Simulation summary

## Magnéli phase Ti4O7
r2SCAN+rVV10 results
electronic density of states near the Fermi level (within about 0.4 eV): 0.479 states/eV per atom
spin polarization near the Fermi level: 50.69 %
largest on-site spin moment: 0.432 Bohr magnetons

## Mg6Pt5Ag (P2/m), (0 0 1) surface, d_slab = 6.8 Å
BLYP results
remark: doubtful: it includes the strain energy of another functional's geometry
surface energy: 0.85 J m-2

## SrCu12 (C2/m), neutral missing Cu atom (12-fold site), Cu-rich case, periodic cell with 26 atoms
GGA-PBEsol results
ΔE_f: 1.00 eV

## In6Al2As7Sb (P3m1)
GGA-PBEsol results
formation enthalpy: -0.19 eV per atom

## AgCo4MnTe5Se3 (Cm)
GGA-PBEsol results
net spin moment: 0.28 μB/atom

## Hf2Zr3C5 (C2/m)
r2SCAN meta-GGA results
electronic density of states near the Fermi level (within about 0.2 eV): 0.129 states/eV per atom

## Mn2Fe2PdNi5 (Pmmm)
BEEF-vdW results
electronic density of states near the Fermi level (within about 0.4 eV): 1.021 states/eV per atom
spin polarization near the Fermi level: -23.27 %
largest on-site spin moment: 3.458 Bohr magnetons

## D022 TaAl3 (I4/mmm), Pt replacing Al (site 2 of 2), substitution level 1/27
WC results
electronic density of states near the Fermi level (within about 0.4 eV): 0.279 states/eV per atom

## Mg2CdTe3 (Cc), Bi substituting for Te (site 1 of 3), 1 in 18
HSE06 hybrid DFT results
calculated largest gap near E_F: 1.197 eV
calculated HOMO-LUMO energy gap ΔE_HL: 0.656 eV
net magnetic moment of the simulation cell (spin only): 1 Bohr magnetons
largest on-site spin moment: 0.329 Bohr magnetons

## Li3SbNi2O6 (C2/m), neutral Li self-interstitial, supercell of 36 atoms
HSE06 hybrid DFT results
remark: doubtful
calculated largest gap near E_F: 0.951 eV

## YMnAu4 (P4/mmm), (1 1 0) surface, d_slab = 7.5 Å
MACE-MPA-0 (machine-learned potential) results
surface energy: 0.71 J m-2

## Ti2TaMo6 (C2/m), (010) surface, 6.6 Å film
r2SCAN+SOC results
remark: doubtful: it includes the strain energy of another functional's geometry
surface energy: 2.98 J m-2

## Ca2Ga3Al (Cm), (0 1 0) surface, d_slab = 9.0 Å
HSEsol results
electronic density of states near the Fermi level (within about 0.2 eV): 0.403 states/eV per atom

## LaOs2B2 (Fddd), C replacing B, substitution level 1/12
rev-vdW-DF2 results
electronic density of states near the Fermi level (within about 0.4 eV): 0.406 states/eV per atom

## Ti2CoNiSi2 (Pmc21), neutral missing Ni atom, supercell of 24 atoms
HSE03 results
remark: doubtful: the average over energy may be far from the value at the Fermi level itself, and can even change the other way
electronic density of states near the Fermi level (within about 0.4 eV): 0.539 states/eV per atom

## Y3IrAu2In3 (P-62m)
SevenNet-0 (machine-learned potential) results
lowest zone-centre optic mode frequency (negative when imaginary): 34.89 cm^-1

## Fe5Pt4Pd (P4/mmm), (1 1 0) surface, d_slab = 7.6 Å
HSE06 hybrid DFT results
remark: doubtful: it includes the strain energy of another functional's geometry
surface energy: 1.93 J m-2

## ZrMoSi (Pnma), (1 0 0) surface, d_slab = 10.4 Å
r2SCAN meta-GGA results
electronic density of states near the Fermi level (within about 0.2 eV): 0.643 states/eV per atom

## La3AuS6 (P-1), (1 1 0) surface, d_slab = 7.1 Å
SevenNet-0 (machine-learned potential) results
surface energy: 0.51 J m-2

## FeCo3Pt2Ni6 (Immm)
PET-OMat-S (machine-learned potential) results
average volume per atom: 11.8 Å^3/atom

## ZnV2O6 (Amm2), neutral missing O atom (2-fold site), supercell of 36 atoms
GGA-PBEsol results
remark: doubtful: the moment doesn't fit the electron count, so bands are partly filled on this k-mesh
net magnetic moment of the simulation cell (spin only): 1.01 Bohr magnetons
largest on-site spin moment: 0.721 Bohr magnetons

## FeCoPt (I4mm), (100) surface, 5.3 Å film
r2SCAN meta-GGA results
net spin moment: 1.83 μB/atom

## PbMgSnSe3 (C2)
r2SCANh results
calculated band gap E_g: 0.93 eV

## CsTlF2 (C2/m), (001) surface, 10.8 Å film
r2SCAN+D4 results
electron affinity χ: 1.54 eV

## PbSe (Cmcm)
GGA-PBEsol results
average volume per atom: 28.7 Å^3/atom
measured: PbSe (Fm-3m): volume = 28.45 Å³/atom (120 K, diffraction)

## Zr5Si4 (P63/mcm)
BEEF-vdW results
electronic density of states near the Fermi level (within about 0.4 eV): 0.532 states/eV per atom

## Cu2HgGeS3Se (Cm), I substituting for Se, 1 in 4
r2SCAN meta-GGA results
remark: doubtful
substitution energy: 1.17 eV

## FeNi5 (Amm2), neutral Fe-on-Ni antisite (site 3 of 5), 36-atom cell
GGA-PBEsol results
average outward movement of the atoms coordinating the defect site: 0.001 angstrom
maximum host-atom displacement Δr_max: 0.027 angstrom

## Ni5Cu4 (I4/mmm), (001) surface, 5.2 Å film
r2SCAN meta-GGA results
calculated band gap E_g: 0.00 eV

## W2RuNi (I4/mmm), (1 0 0) surface, d_slab = 3.8 Å
r2SCAN+rVV10 results
work function Φ: 4.45 eV

## Li2UN2 (P-3m1)
HSE06 hybrid DFT results
largest on-site spin moment: 1.613 Bohr magnetons

## Sr2AlBiO6 (I4/m), (1 0 0) surface, d_slab = 11.1 Å
HISS results
calculated band gap E_g: 2.31 eV